First-principles data

| formula | space group | case | functional | remark | result | expt. |
|---|---|---|---|---|---|---|
| LN-type zinc metatitanate | - | - | HSE06 | - | volume 10.3 Å³ per atom | - |
| AsBi3S3 | P2_1/m, #11 | - | PET-MAD-S 1.6 (machine-learned potential) | - | shear modulus (Hill average) 15.83 GPa; Young's modulus (Hill average) 39.85 GPa; Poisson's ratio (Hill average) 0.259; longitudinal speed of sound in a polycrystal 2.671 km/s; transverse speed of sound in a polycrystal 1.523 km/s; elastic Debye temperature 166.5 K | - |
| Al2Li2S6Si | Cc, #9 | - | SevenNet-0 (machine-learned potential) | - | formation energy -1.09 eV per atom | - |
| LiBi | R-3m | - | LDA | - | formation energy -0.38 eV per atom | - |
| MoNi4V | Pmmn, #59 | - | r²SCAN | - | density of states within about 0.4 eV of the Fermi level 0.741 states/eV per atom | - |
| BGa2N3 | Imm2, #44 | 10 GPa | WC | - | hole mass (harmonic mean over directions) 0.520 m_e | - |
| Ag5FI4 | I4/mmm | - | WC | - | lowest optical phonon at the zone centre (negative if imaginary) -35.66 cm⁻¹ | - |
| Cl6GaTl | C2, #5 | - | HSE06+D3 | - | volume 26.5 Å³ per atom | - |
| AsSb5 | Cm | -2.4% biaxial strain in the (001) plane, other dimensions held | rev-vdW-DF2 | - | calculated band gap 0.00 eV | - |
| SeSnTeTl2 | P2_1/m, #11 | cell parameters taken from K2SnSeTe | mTASK | - | refractive index at 589 nm 3.195; extinction coefficient at 589 nm 0.659; refractive index at 193 nm 1.252; extinction coefficient at 193 nm 1.989 | - |
| Au5Os4 | I4/mmm, #139 | - | r²SCAN | - | formation energy 0.52 eV per atom | - |
| NbVB2 | P21/m | P21/m order with 60% unlike pairs | r²SCAN | - | density of states within about 0.4 eV of the Fermi level 0.289 states/eV per atom; energy relative to the Amm2 order 20.99 meV/atom | - |
| Sc4Zn5Zr | P4/mmm, #123 | - | HSE12s | - | density of states within about 0.2 eV of the Fermi level 0.552 states/eV per atom | - |
| AuPd3Sn6 | R-3m, #166 | - | OFR2 | doubtful: it includes the strain energy of another functional's geometry | formation energy -0.36 eV per atom | - |
| Cd2Mg6S5Te3 | P3m1, #156 | ε_biax = -0.5% in the (0001) plane | r2SCAN+rVV10 | - | electron effective mass 0.28 electron masses | - |
| HfMgSb2Ti2 | I4mm, #107 | - | GGA-PBEsol | - | formation energy -0.42 eV per atom | - |
| Mg2Ni3Si | R-3m, #166 | under uniaxial strain of -3% in the [0001] direction, other dimensions fixed | GGA-PBEsol | - | density of states within about 0.2 eV of the Fermi level 0.350 states/eV per atom; energy relative to the unstrained cell 11.18 meV/atom; uniaxial stress, positive in tension -9.431 GPa | - |
| Hg3I3Sb | Pm, #6 | - | PET-OMAD-S (machine-learned potential) | - | formation energy -0.30 eV per atom | - |
| Na4O5Se | I4, #79 | cell parameters taken from Na4TeO5 | r²SCAN | - | calculated smallest direct gap 2.198 eV | - |
| baddeleyite-type titanium dioxide | - | +1% [010] uniaxial strain | HSE06 | - | volume 9.6 Å³ per atom | unstrained TiO2 (P21/c): volume 8.68 Å³/atom (diffraction) |
| Fe3Zn | I4/mmm, #139 | - | vdW-DF-cx | - | magnetic moment 1.73 μB per atom | - |
| Ir7Ni3 | C2/m | +2.25% biaxial strain in the (001) plane, other dimensions held | r²SCAN | doubtful | magnetic moment 0.51 μB per atom | - |
| BaCuFSe | P4/nmm, #129 | - | GGA-PBEsol | - | density 6.319 g/cm³; mean distance to the nearest neighbour 2.552 Å; lattice constant a 4.168 Å; lattice constant c 9.039 Å; mean distance from the Se site to its 4 nearest neighbours 2.501 Å | a = 4.239, c = 9.122 Å |
| Bi5Cu4U2 | I4/mmm, #139 | - | GGA-PBEsol | not the ground state | density 12.07 g/cm³; mean distance to the nearest neighbour 2.853 Å; lattice constant a 4.492 Å; lattice constant c 24.20 Å; mean distance from the Bi site to its first shell of neighbours 2.995 Å | - |